DFT results

[HSE06 hybrid DFT] BeN2O4W (P63mc, no. 186): calculated energy gap = 6.34 eV
[r2SCAN meta-GGA] LiZn7Zr4 (P2/m, no. 10): mass density = 6.90 g/cc, formation energy with respect to competing phases = 24 meV atom⁻¹, cohesive energy E_c = 3.20 eV per atom, N(E_F) = 0.36 per eV per atom
[r2SCAN meta-GGA] TiMoSb (I4/mmm): ΔE_f = -0.12 eV per atom
[r2SCAN+rVV10] Ag2SbTb5 (I4/mcm, no. 140), (310) slab: electron work function = 3.31 eV
[r2SCAN meta-GGA] B2C2Y (P4/mbm, no. 127), (001) slab: surface energy σ = 1.77 J m⁻²
[HSE06 hybrid DFT] CuInS4Ti (Imma, no. 74): calculated energy gap = 0.58 eV
[HSEsol] CaZn2Sb2 (P-3m1): calculated E_g (direct) = 0.45 eV, mass density = 5.53 g/cc, formation energy with respect to competing phases = -51 meV atom⁻¹ [experiment: band gap = 0.26 eV (polycrystal, thermal gap from the Seebeck maximum)]
[r2SCAN meta-GGA] LiPd (Pnma, no. 62): volume per atom = 13.8 A^3/atom [experiment: LiPd (P-6m2): volume = 13.76 Å³/atom (diffraction)]
[DFT (PBEsol)] B8Ge2Hf5 (P-6m2, no. 187): mass density = 10.78 g/cc, formation energy with respect to competing phases = 57 meV atom⁻¹, N(E_F) = 0.13 per eV per atom
[r2SCAN+rVV10] AlMn3N (Pm-3m, no. 221), neutral nitrogen vacancy (V_N): net magnetic moment of the vacancy supercell relative to the pristine supercell = 0.35 μB
[r2SCAN meta-GGA] GeHfNi (F-43m, no. 216): ΔE_f = -0.80 eV per atom
[r2SCANh] tristrontium tungstate (Sr3WO6) (R-3, no. 148): calculated energy gap = 4.41 eV
[HSE06 hybrid DFT] Ba2MgS3 (Pnma, no. 62): calculated energy gap = 3.24 eV
[vdW-DF3-opt2] HfN2Pb (P-3m1, no. 164): magnetization M = 0.00 Bohr magnetons per atom
[r2SCANh] AgBi16Lu15O48 (P1, no. 1): volume per atom = 15.3 A^3/atom
[r2SCAN meta-GGA] Nb10NiSi5 (I422, no. 97): bulk modulus = 201 GPa
[r2SCAN meta-GGA] K11Pt4(HSO3)4(SO3)4Br2Cl7 (P1), no spin: calculated energy gap = 1.21 eV
[r2SCAN+rVV10] K2Sc8S9 (P63/mmc): magnetization M = 0.00 Bohr magnetons per atom
[a fit to the RPA's screening (on r2SCAN's bands)] β-gallium(III) selenide (Cc, no. 9): range-separation parameter = 1.19 Å⁻¹
[r2SCAN meta-GGA] Au5Mg4Na5O20Sc2Sn4 (P-1, no. 2): volume per atom = 12.4 A^3/atom
[G0W0@r2SCAN (with r2SCAN's spin-orbit coupling added)] HgCdZn2Te4 (I-4): calculated smallest direct gap from G0W0 with spin-orbit coupling = 1.30 eV, calculated ΔE_g (direct minus fundamental, SOC-corrected G0W0) = 0.00 eV
[rev-vdW-DF2] BiCsPd (P21/m, no. 11): mass density = 7.00 g/cc, formation energy with respect to competing phases = 20 meV atom⁻¹, N(E_F) = 0.31 per eV per atom
[HSE06 hybrid DFT] tetragonal CaTiO3 (I4/mcm): calculated E_g (direct) = 3.86 eV [experiment: CaTiO3 (orthorhombic perovskite, Pnma): smallest direct gap = 3.5 eV (Gamma-Gamma, approximate)]
[r2SCAN meta-GGA] Br4CsH4PZn (Pnma, no. 62): mass density = 3.36 g/cc, cohesive energy E_c = 2.64 eV per atom
[r2SCAN meta-GGA] Li8O6Th (R-3, no. 148), (2-1-13) slab: surface energy σ = 0.73 J m⁻²
[r2SCAN meta-GGA] AsCa12Ga11N36Si12 (P1, no. 1): magnetization M = 0.00 Bohr magnetons per atom
[r2SCAN meta-GGA] Ag5Mg2Pt13 (R-3m, no. 166): volume per atom = 15.6 A^3/atom
[r2SCANh] lead sulfide (PbS) (P4/ncc, no. 130): ΔE_f = -0.64 eV per atom [experiment: PbS (Fm-3m): formation enthalpy = -99 kJ/mol, or -0.513 eV/atom (298 K)]
[evGW0] AlF7Se (P-1, no. 2): calculated energy gap = 10.33 eV
[r2SCAN meta-GGA] Sc15InHfSi15O56 (C2): mass density = 4.61 g/cc, formation energy with respect to competing phases = 100 meV atom⁻¹, cohesive energy E_c = 6.70 eV per atom
[r2SCAN+rVV10] silica (SiO2) (P-1, no. 2) (remark: with most of the surface rearranged): 5 nm particle formation energy = -2.887 eV per atom
[r2SCAN meta-GGA] BiCu4Na2O8 (I4/mmm, no. 139) (remark: the magnetic order is undecided): maximum magnetic moment on an individual atom = 0.47 μB, magnetization = 0.06 T, absolute spin polarisation at the Fermi level = 90 %, E(lowest non-FM order) − E(FM) = -21 meV per magnetic atom